DFT results

PBE0@PBE predicts that Ga2AlP3(010) (Imm2) (thickness t = 11.7 Å) has a calculated band gap of 2.54 eV.
r²SCAN gives HfTi2 (C2/m) (remark: doubtful: it includes the strain energy of another functional's geometry) a formation energy of 0.03 eV per atom.
r²SCAN gives a free-standing 2D crystal of Mo3SeS2Te3 (remark: doubtful: the cell and its end members may not have kept one structure) an energy of mixing from MoSeTe and MoSTe as such sheets of -3.306 meV/atom.
GFN1-xTB (tight binding) gives a neutral S vacancy (site 4 of 4) in NbW2SnS8 (P-6m2) (supercell of 36 atoms) (remark: doubtful: it relaxed to a cell whose proportions differ from the given one's by over 8%) a density of states within about 0.4 eV of the Fermi level of 0.311 states/eV per atom.
GGA-PBE predicts that a W atom occupying a Zr lattice site in ZrN (I4/mmm) (biaxial ε∥ = -0.75% on (001), doping level 1/16) has a lattice constant a of 3.224 Å, a lattice constant c of 4.583 Å, a mean distance from the doped site to its 6 nearest neighbours of 2.274 Å and a change in volume per atom of -0.631 %.
GGA-PBEsol predicts that Zr2AuSe4 (Fd-3m) has a formation energy of -1.01 eV per atom.
GGA-PBE gives a neutral C vacancy (site 2 of 4) in Al3V3C4O4 (Pm) (supercell of 28 atoms) (remark: doubtful: the average over energy may be far from the value at the Fermi level itself, and can even change the other way) a density of states within about 0.4 eV of the Fermi level of 0.353 states/eV per atom.
SevenNet-l3i5 (machine-learned potential) predicts that a Zn atom occupying a Ga lattice site (site 2 of 2) in YGa2N3 (P3m1) (site fraction 1/8) has a substitution energy of 1.57 eV.
PET-OMAD-S (machine-learned potential) gives InGa2Al2As5(010) (Cm) (thickness t = 8.2 Å) a surface energy of 0.65 J/m².
DFT-LDA predicts that a neutral W vacancy in TaWS4 (P-3m1) (36-atom supercell, referenced to the pure elements) (remark: doubtful: it includes the strain energy of another functional's geometry) has a formation energy of 5.93 eV.
r²SCAN gives a Ti atom occupying a Ca lattice site in 6R-CaSi2 (R-3m) (site fraction 1/8) (remark: doubtful: the cell isn't fully relaxed) a density of states within about 0.4 eV of the Fermi level of 0.196 states/eV per atom, a spin polarisation near the Fermi level of 26.34 %, a net spin moment of the cell of 1.758 μB and a largest spin moment on one atom of 1.322 μB.
PBEsol+D3(BJ) predicts that a sheet of Ga2TeSe (P3m1) (1 layer) (remark: doubtful) has an electron affinity of 4.02 eV.
DFT-LDA predicts that a sheet of MoSeTe (R3m) (1 layer) (remark: doubtful: it includes the strain energy of another functional's geometry) has a formation energy of -0.44 eV per atom.
GGA-PBE predicts that face-centered cubic Pt(110) (thickness t = 12.5 Å) has a calculated band gap of 0.00 eV. In experiments on bulk Pt (Fm-3m), the band gap is 0 eV (a metal, no gap).
GGA-PBEsol predicts that the (11-20) surface of WMo3N4 (P-6m2) (4.3 Å film) has a mean distance to the nearest neighbour of 2.055 Å, a distance between the film's outermost nuclei of 2.696 Å and a shortest distance between two atoms of 2.017 Å.
GGA-PBEsol predicts that BeCoNiGe (F-43m) (remark: without LO-TO splitting) has a highest zone-center phonon of 375 cm⁻¹.